DFT-PBEsol predicts that ordered Zr0.5Ti0.5NbN2 (I-4m2) has a lowest optical phonon at the zone centre (negative if imaginary) of 139.7 cm⁻¹.
DFT (LDA) gives ordered PbTe0.75S0.25 (Pm-3m) (remark: doubtful: the cell and its end members may not have kept one structure) an energy of mixing from PbTe and PbS in the Fm-3m structure of 61.52 meV/atom.
LDA+SOC gives shandite-type Ni3S2Sn2 (R-3m) (uniaxial strain ∥ [0001]: +2.4%, transverse dimensions constant) a density of states within about 0.2 eV of the Fermi level of 0.545 states/eV per atom.
DFT-PBEsol gives AlN2Ti (I-42d) (remark: without LO-TO splitting) a highest zone-center phonon of 644 cm-1.
DFT-PBEsol gives Heusler GaNi2Sc a bulk modulus of 148 GPa.
RPBE predicts that Hf2Li (I4/mmm) has a lowest optical phonon at the zone centre (negative if imaginary) of 126.0 cm⁻¹.
optB86b-vdW predicts that face-centered cubic ruthenium metal has a volume of 13.6 Å³/atom. Measurements on Ru (P63/mmc) find a volume of 13.55 Å³/atom (diffraction).
DFT-r2SCAN predicts that AlB2-type ZrB2 (P6/mmm) has a lowest optical phonon at the zone centre (negative if imaginary) of 454.4 cm⁻¹, a resistivity from phonons at 300 K (in the basal plane) of 4.856 μΩ cm, a resistivity from phonons at 300 K (along c) of 5.931 μΩ cm, an electron-phonon coupling constant λ of 0.127 and an electrons' mean free path at 300 K of 47.66 nm. In experiments on ZrB2 (P6/mmm), the resistivity is 10 μΩ cm (AlB2-type hexagonal, ceramic, 300 K, four-probe ac resistivity) and the resistivity is 9.2 μΩ cm (hexagonal).